Simulation summary

When ordered Ga$_{0.5}$Al$_{0.5}$P (P$\bar{4}$m2) is calculated with MACE-MPA-0 (machine-learned potential), the mean atomic volume is 20.8 Å^3/atom.
When ordered Ga$_{0.5}$Al$_{0.5}$As (Cm) (ordered variant in Cm) is calculated with PBE, the relative energy E$_{rel}$ (reference: Pmn21 ordering) is 0.046 meV atom⁻¹.
We ran MACE-MPA-0 (machine-learned potential) on Sn$_{2}$ZrNbO$_{6}$ (R3m) and found that its Voigt–Reuss–Hill shear modulus is 25.54 GPa, its polycrystalline Young's modulus (Hill) is 70.25 GPa, its elastic stiffness c11 is 160.5 GPa, its elastic stiffness c12 is 91.40 GPa, its elastic stiffness c13 is 63.12 GPa and its elastic stiffness c33 is 114.0 GPa.
When Sn$_{2}$InN (P6$_{3}$/mmc) is calculated with LDA, the mean atomic volume is 20.0 Å^3/atom.
We ran PBE on an ultrathin sheet of HfSTe (under an in-plane biaxial strain of +0.5%) and found that its mean nearest-neighbor separation is 2.669 angstrom, its out-of-plane distance between the outermost atoms is 3.176 angstrom, its shortest bond length from Te to its first coordination sphere is 2.908 angstrom and its longest Te bond length in the first coordination shell is 2.908 angstrom.
We ran LDA on Fe$_{3}$PtNi$_{3}$ (R3m) ((0001) biaxial strain, ε$_{∥}$ = +2.4%, ε$_{⊥}$ = 0) and found that its DOS within ~0.2 eV of E$_{F}$ is 1.072 states/eV per atom, its spin polarization P close to the Fermi level is -66.95 % and its maximum spin magnetic moment on a single atom is 2.798 μB.
When NbN (I4$_{1}$md) ((100) plane strained biaxially by +1%) is calculated with PBE, the energy relative to the unstrained structure is 4.679 meV atom⁻¹ and the half-trace of the in-plane stress tensor (compression negative) is 7.016 GPa.
We ran PBEsol on LaLuAl$_{2}$O$_{6}$ (Imm2) and found that its longest La bond length in the first coordination shell is 2.485 angstrom.
When β-SbO$_{2}$ (C2/c) (uniaxial [001] strain of +0.8%) is calculated with PBEsol, the mean atomic volume is 12.8 Å^3/atom. Experimentally, unstrained SbO2 (C2/c) has a volume of 12.66 Å³/atom (diffraction).
We ran BLYP on MgZn$_{5}$S$_{6}$ (R3) and found that its computed bandgap is 2.09 eV.
We ran r2SCAN+rVV10 on an ultrathin sheet of GeSb$_{2}$SeTe$_{3}$ and found that its average in-plane Young's modulus of the sheet is 86.83 N/m.
When Cd2SSe (C2/m) (-1.5% biaxial strain in the (100) plane) is calculated with PBE, the a-axis length is 13.32 angstrom, the unit-cell edge length b is 3.907 angstrom, the unit-cell parameter c is 6.826 angstrom, the mass per unit volume is 6.380 g/cm^3, the mean nearest-neighbor separation is 2.689 angstrom and the shortest bond length from Cd to its first coordination sphere is 2.676 angstrom.
When Ni$_{5}$Zn$_{2}$Al$_{3}$ (P4/mmm) is calculated with LDA, the DOS within ~0.2 eV of E$_{F}$ is 0.484 states/eV per atom.
When Mn$_{3}$Ir (P6$_{3}$/mmc) ((10$\bar{1}$0) biaxial strain, ε$_{∥}$ = +2.4%, ε$_{⊥}$ = 0) is calculated with PBE, the mean nearest-neighbor separation is 2.476 angstrom, the shortest bond length from Mn to its first coordination sphere is 2.436 angstrom and the longest Mn bond length in the first coordination shell is 2.833 angstrom.
We ran MACE-MPA-0 (machine-learned potential) on GaB$_{2}$AsSb$_{2}$ (P3m1) (remark: doubtful: it relaxed to a cell whose proportions differ from the given one's by over 8%) and found that its Voigt–Reuss–Hill shear modulus is 25.63 GPa, its polycrystalline Young's modulus (Hill) is 69.34 GPa, its elastic stiffness c11 is 108.5 GPa, its elastic stiffness c12 is 48.34 GPa, its elastic stiffness c13 is 69.87 GPa and its elastic stiffness c33 is 125.2 GPa.
We ran r2SCAN on ordered Si$_{0.5}$Sn$_{0.5}$ (P6$_{3}$mc) and found that its computed bandgap is 0.43 eV.
We ran PBE on Ti$_{3}$CN$_{2}$ (C2/m) (ordered variant in C2/m) (remark: doubtful: it includes the strain energy of another functional's geometry) and found that its relative energy E$_{rel}$ (reference: C2/c ordering) is 1.464 meV atom⁻¹.
When Ca$_{2}$RuPbO$_{6}$ (P4/mmm) is calculated with PBEsol, the DOS within ~0.2 eV of E$_{F}$ is 0.328 states/eV per atom, the spin polarization P close to the Fermi level is -81.17 % and the maximum spin magnetic moment on a single atom is 1.579 μB.
When Ga$_{3}$PAs$_{2}$ (Cm) (uniaxial ε_[001] = +2.4%, ε$_{⊥}$ = 0) is calculated with HSE06@PBE, the computed lowest direct band-gap energy E$_{dir}$ is 1.044 eV.
We ran PET-OMat-S (machine-learned potential) on CuAg3Cl4 (P-43m) and found that its formation energy from the elements is -0.57 eV atom⁻¹.
When ordered Hf$_{0.25}$Ti$_{0.75}$O$_{2}$ (Cmmm) is calculated with PBE (remark: doubtful), the effective mass of electrons is 1.07 m₀.
We ran LDA on PdCoB (Fmmm) and found that its DOS within ~0.2 eV of E$_{F}$ is 0.904 states/eV per atom, its spin polarization P close to the Fermi level is -46.96 % and its maximum spin magnetic moment on a single atom is 0.932 μB.
When a sheet of C (+4.8% uniaxial strain in its plane, at right angles to a shortest lattice vector, other dimensions held) is calculated with PBE, the energy relative to the unstrained structure is 58.41 meV atom⁻¹ and the uniaxial stress (tension positive) is 14.93 N/m.
We ran RPBE on ScAlN2 (P4/mmm) (+2% uniaxial strain along [100]) and found that its mean atomic volume is 10.5 Å^3/atom.
When PtAl2 (P-3m1) is calculated with PET-OMat-S (machine-learned potential), the mean atomic volume is 15.8 Å^3/atom. When PtAl2 (Fm-3m) is measured, the volume is 17.20 Å³/atom (diffraction).
When CdAs$_{2}$ (Pna2$_{1}$) is calculated with PET-OMat-S (machine-learned potential), the formation energy from the elements is -0.06 eV atom⁻¹. Measurements on CdAs2 (tetragonal, I4122) find a formation enthalpy of -17.5 kJ/mol, or -0.0605 eV/atom (298 K).
When HfNb$_{3}$O$_{8}$ (Pmm2) is calculated with r2SCAN (remark: doubtful), the DOS within ~0.4 eV of E$_{F}$ is 0.747 states/eV per atom.
We ran PBEsol on In$_{2}$SbAlAs$_{4}$ (P3m1) and found that its mean atomic volume is 27.6 Å^3/atom.
When HfCoRuSi2 (Cmme) is calculated with r2SCAN, the mass per unit volume is 9.210 g/cm^3, the mean nearest-neighbor separation is 2.395 angstrom, the a-axis length is 5.537 angstrom, the unit-cell edge length b is 9.427 angstrom, the unit-cell parameter c is 5.453 angstrom and the mean distance between the ruthenium site and the 4 closest atoms is 2.326 angstrom.
We ran r2SCAN on Pt$_{2}$BC$_{2}$ (I4/mmm) and found that its lowest optical phonon frequency at Γ (imaginary shown as negative) is -318.0 cm-1.
We ran PBEsol on SiO$_{2}$ (C2/c) (uniaxial ε_[010] = -4.5%, ε$_{⊥}$ = 0) (remark: without LO-TO splitting) and found that its ω$_{max}$(Γ) is 1224 cm-1. Experimentally, unstrained SiO2 (rutile (stishovite), P42/mnm) has a highest zone-centre phonon of 967 cm⁻¹ (Raman scattering).
We ran Stillinger-Weber (force field) on ordered Cd$_{0.25}$Zn$_{0.75}$S (P3m1) and found that its mean atomic volume is 21.0 Å^3/atom.